First-principles data

Task: estimate the r2SCAN meta-GGA result for IrNiGe₂ (Pmc2₁).
Answer: incompressibility 167 GPa

Q: What does the study of doping limits (r2SCAN+rVV10, against HSE06's band edges) give for GaZn₂O₂N (Cmc2₁)?
A: The p-type doping limit above the VBM is 1.91 eV and the n-type Fermi-level limit below E_C is -0.645 eV.

Task: estimate the r2SCAN meta-GGA result for GaZn₂Ba₃(010) surface (C2/c).
Answer: electron work function 1.9 eV

In experiments on TaB (Cmcm), the work function is 2.89 eV.
Q: What does r2SCAN+rVV10 give for TaB(010) surface (Cmcm)?
A: The electron work function is 4.9 eV.

Q: What does r2SCAN+rVV10 give for ZrSnSe4 (Imm2)?
A: The E_f is -0.9 eV/atom.

As measured, USbTe (P4/nmm) has a saturation moment per atom of 0.6433 μB (2 K, vibrating-sample magnetometry).
Task: estimate the r2SCAN+rVV10 result for USbTe (P4/nmm) (remark: the magnetic order is undecided).
Answer: net magnetic moment μ 0.9 μB per atom

Task: estimate the r2SCAN meta-GGA result for Sc₄SbS₃(202̄3) surface (P6₃/mmc).
Answer: E_surf 0.9 J m-2

Q: What does r2SCANh give for MoZn₈Ag₁₆Si₇O₃₂ (P1)?
A: The net magnetic moment μ is 0.0 μB per atom.

Task: estimate the r2SCAN meta-GGA result for chlorine in an interstitial position in FeScB₄ (Pbam).
Answer: Cl binding energy (one added atom) -7.47 eV, relaxation volume of one Cl interstitial 22.2 Å^3 and ΔM_tot of the cell on adding one Cl atom 2.15 μB

Q: What does the study of a defect in HSE06 (with r2SCAN's lattice and size correction) give for a tungsten dopant on a tantalum site in Ta₃InO₉ (P2₁/m)?
A: The donor ionisation energy E_C − E_D calculated with HSE06 is 0.90 eV, the HSE06 acceptor ionisation energy of the defect, measured from the top of the valence band is 4.19 eV and the HSE06-calculated depth ΔE of the deepest defect level from the closer of E_c and E_v is 0.90 eV.

Task: estimate the r2SCAN meta-GGA result for Al₄AuSrGe₂ (R3̄m).
Answer: volume per atom 21 Å^3/atom

Q: What does r2SCAN+rVV10 give for Ca2Hg (Pnma)?
A: The net magnetic moment μ is 0.0 μB per atom.

Task: estimate the r2SCAN meta-GGA result for InAgCa₂ (Pmma).
Answer: density 4.72 g/cm3, ΔE vs. competing phases 17 meV per atom and DOS at the Fermi level 0.57 per eV per atom

Task: estimate the HSE06 hybrid DFT result for TlSr8Cu15O16 (C2/m).
Answer: calculated bandgap energy 2.5 eV

Experiment gives AlTi2N (P63/mmc) a density of 4.29 g/cm³ (hexagonal H phase, calculated from lattice parameters).
Task: estimate the r2SCAN+rVV10 result for H-phase AlTi₂N.
Answer: density 4.37 g/cm3, ΔE vs. competing phases -40 meV per atom, E_coh per atom 5.92 eV/atom and DOS at the Fermi level 0.46 per eV per atom

Task: estimate the r2SCAN meta-GGA result for Al₂Ir (Pnma).
Answer: net magnetic moment μ 0.0 μB per atom

Task: estimate the the study of doping limits (r2SCAN, against HSE06's band edges) result for Mo2O4(P2O7) (Pnma).
Answer: n-type Fermi-level limit below E_C -0.09 eV and p-type doping limit above the VBM 1.78 eV

Task: estimate the r2SCAN meta-GGA result for InPd₁₄Mg (P4/mmm).
Answer: E_f -0.2 eV/atom

Task: estimate the G0W0 with spin-orbit coupling result for GaSiSe3 (P-31m).
Answer: calculated bandgap energy 1.8 eV

Task: estimate the r2SCAN+rVV10 result for Cu5(NH3)4(CN)6 (P21/c).
Answer: E_f 0.0 eV/atom

Q: What does r2SCAN+rVV10 give for Zr₂Ge (I4/mcm)?
A: The modulus of rigidity is 93 GPa and the Young's modulus of elasticity is 224 GPa.

Task: estimate the r2SCAN meta-GGA result for Al₁₅Mg₂Ba₂ (R3̄m).
Answer: density 3.17 g/cm3, ΔE vs. competing phases 30 meV per atom, E_coh per atom 3.35 eV/atom and DOS at the Fermi level 0.36 per eV per atom

Task: estimate the HSEsol result for CdHg₈Sr₇S₁₆ (P1̄).
Answer: E_f -1.2 eV/atom

Q: What does HSE06 hybrid DFT give for InCd₂CuS₄ (I4̄2m)?
A: The calculated bandgap energy is 1.5 eV.

Q: What does r2SCAN meta-GGA give for CsTe₂O₆(022̄1) surface (R3̄m)?
A: The E_surf is 0.7 J m-2.

Task: estimate the r2SCANh result for Ir₆Y₁₇LaO₃₆ (P1).
Answer: volume per atom 14 Å^3/atom

Task: estimate the r2SCAN meta-GGA result for Ta3S4 (P63/m).
Answer: volume per atom 19 Å^3/atom

Q: What does r2SCAN meta-GGA give for ordered Zr₀.₅Ti₀.₅Zn (P4/mmm)?
A: The incompressibility is 119 GPa.

Q: What does r2SCAN meta-GGA give for Cr₅Si(001) surface (Cmmm)?
A: The E_surf is 2.2 J m-2.

Task: estimate the r2SCAN meta-GGA result for Co₆FeGe (P6̄m2).
Answer: density 8.97 g/cm3, ΔE vs. competing phases 158 meV per atom, E_coh per atom 4.56 eV/atom and DOS at the Fermi level 1.02 per eV per atom

Q: What does r2SCAN meta-GGA give for HgDy₄ (R3̄m)?
A: The E_f is -0.2 eV/atom.

Q: What does r2SCAN meta-GGA give for Ruddlesden-Popper Fe₂La₂BaO₇?
A: The net magnetic moment μ is 0.0 μB per atom.